Simulation summary

WC predicts that the In₂TeS₄(1 0 0) surface in I4/m, tetragonal (slab thickness = 7.3 Å) (remark: doubtful: it includes the strain energy of another functional's geometry) has a surface energy σ of 0.30 J m⁻².
r2SCAN+SOC predicts that the SnZnPSb(0 1 0) surface in Cc, monoclinic (slab thickness = 8.4 Å) (remark: doubtful: it includes the strain energy of another functional's geometry) has a surface energy σ of 0.61 J m⁻².
DFT-PBEsol predicts that AgNi₃Co₄ in P-4m2, tetragonal has a mean density of states in a window of roughly ±0.4 eV centred on EF of 1.134 states/eV per atom, an electron spin polarization in an energy window around EF of -63.23 % and a maximum atom-resolved spin moment of 1.720 μ_B.
PET-OMAD-S (machine-learned potential) predicts that neutral Ir_Al in Al₃NiCoIrZr₃ in P3, trigonal (27-atom simulation cell, with respect to the elemental phases) has a formation energy of 0.31 eV.
r2SCAN+rVV10 predicts that the Co(0001) surface in R-3m, rhombohedral (slab thickness = 22.6 Å) has a calculated band-gap energy of 0.00 eV. In the lab, bulk Co (phase not stated) shows a band gap of 0 eV (a metal, no gap).
GW (G0W0@PBE) gives Cs₂GeSe₄ in P-1, triclinic a calculated widest gap in the density of states around EF of 3.059 eV and a calculated occupied-unoccupied gap of 3.059 eV.
DFT-HSE06 predicts that neutral V_B in MgBa₂B₂S₆ in C2/m, monoclinic (33-atom simulation cell, with respect to the elemental phases) has a formation energy of 3.40 eV.
PET-OMAD-S (machine-learned potential) predicts that Cu₂LiSbS₄ in Pc, monoclinic has a bulk elastic modulus of 54 GPa.
DFT (LDA) gives the (100) surface of YAsO in Imm2 (3.9 Å film) an ionization potential (IP) of 4.30 eV.
rVV10 predicts that Co2S25 in P1 (far pair) has a total spin moment ms of the cell of 2 μ_B and a maximum atom-resolved spin moment of 1.475 μ_B.
DFT-r2SCAN gives Sn₂CdMgF₁₂ in I4/mmm, tetragonal a formation energy from the elements of -2.65 eV atom⁻¹.
revTPSS gives Hg substituting for In in InBiTe2 in R3m (1 in 7) (remark: doubtful: it includes the strain energy of another functional's geometry) an energy of substitution of 0.35 eV.
rev-vdW-DF2 gives a sheet of MnS2 in R-3m (3 layers) a work function φ of 5.93 eV.
DFT-HSE06 gives Hf_Nb in a sheet of Nb₃Br₈ (on 1 of 9 sublattice sites) (remark: doubtful) a work function φ of 4.47 eV.
DD-RSH-CAM predicts that Zn₈S₄Se₃Te in Pmm2, orthorhombic has a calculated widest gap in the density of states around EF of 2.303 eV and a calculated occupied-unoccupied gap of 2.303 eV.
DFT-PBEsol predicts that Ag₂LaLiP₂ in P-3m1, trigonal has a unit-cell parameter a of 4.261 Å, a cell parameter along the c axis of 6.917 Å, a mass density of 6.465 g/cm3, a mean nearest-neighbour (NN) spacing of 2.645 Å and a closest atom–atom distance of 2.544 Å.
HISS predicts that the (11-20) surface of SrAuAs in P63/mmc (6.7 Å film) has a calculated minimum direct energy gap of 0.453 eV.
MACE-MPA-0 (machine-learned potential) gives BiSr₃S₄ in I4/mmm, tetragonal (remark: without LO-TO splitting) a highest phonon wavenumber at q = 0 (without LO–TO splitting) of 203 cm^-1.
r2SCAN+SOC predicts that W₃V₃N₄ in P4mm, tetragonal (remark: doubtful: it includes the strain energy of another functional's geometry) has a formation energy from the elements of -0.71 eV atom⁻¹.
DFT-HSE06 gives Cl_C (next to 4 Hf, 1 Nb and 1 Ta) in NbTaHf₂C₄ in I4/mmm, tetragonal (on 1 of 16 sublattice sites) an energy of substitution of 2.30 eV.
DFT-PBEsol gives a neutral Mg vacancy in MgY2N in P63/mmc (32-atom cell, from the pure elements) a formation energy of 1.32 eV.
M05 gives wolframite-type TaGaO₄ in P2/c, monoclinic a calculated widest gap in the density of states around EF of 6.183 eV and a calculated occupied-unoccupied gap of 6.183 eV. When it is measured, the band gap is 4.61 eV (powder, diffuse reflectance).
HISS predicts that the Cd₃Se₂Te(0 1 0) surface in Imm2, orthorhombic (slab thickness = 19.8 Å) has a calculated minimum direct energy gap of 1.922 eV.
DFT-PBEsol predicts that neutral Hg_Mg (site 2 of 2) in HgCd₄Mg₂Se₇ in R3m, rhombohedral (42-atom simulation cell, with respect to the elemental phases) has a formation energy of 2.05 eV.
BLYP predicts that the TiBaH₄(11-20) surface in R-3m, rhombohedral (slab thickness = 8.6 Å) has a work function φ of 0.30 eV.
r2SCAN+SOC gives As_Sn (4-fold site) in Sn₃GaRh₄La₂ in C222, orthorhombic (on 1 of 9 sublattice sites) a mean density of states in a window of roughly ±0.4 eV centred on EF of 0.632 states/eV per atom.
DFT-PBEsol gives the IrMn₂Si(1 1 0) surface in F-43m, cubic (slab thickness = 8.1 Å) (remark: doubtful) a work function φ of 4.82 eV.
DFT-HSE06 predicts that Ni substituting for Ag in Mg4Pt2Ag in R-3m (1 in 4) has a mean density of states in a window of roughly ±0.4 eV centred on EF of 0.304 states/eV per atom.
DFT-HSE06 gives Cu substituting for Ta in M-YTaO4 in C2/c (25% Cu) (remark: doubtful: the cells may differ in a second way, such as a distortion that only some of them made, so their differences needn't come from the stated change) a calculated occupied-unoccupied gap of 2.299 eV.
DFT-PBEsol gives a neutral Sc vacancy (5-fold site) in Sc5Se4 in I4/m (27-atom cell, Sc-rich) a formation energy of 1.23 eV.
DFT-PBEsol gives Co₂Fe₇Zr₂Hf in C2, monoclinic a mean density of states in a window of roughly ±0.4 eV centred on EF of 1.184 states/eV per atom, an electron spin polarization in an energy window around EF of -16.54 %, a maximum atom-resolved spin moment of 1.756 μ_B and an excess enthalpy over a mechanical mixture of R-3m HfZr₂Co₉ and R-3m HfZr₂Fe₉ of 1.376 meV/atom.
DFT (LDA) gives a neutral Zr vacancy in CaHe2ZrF6 in Fm-3m (40-atom cell) (remark: doubtful: the cell's symmetry or starting geometry may have kept it from a lower structure) a maximum atom-resolved spin moment of 0.583 μ_B.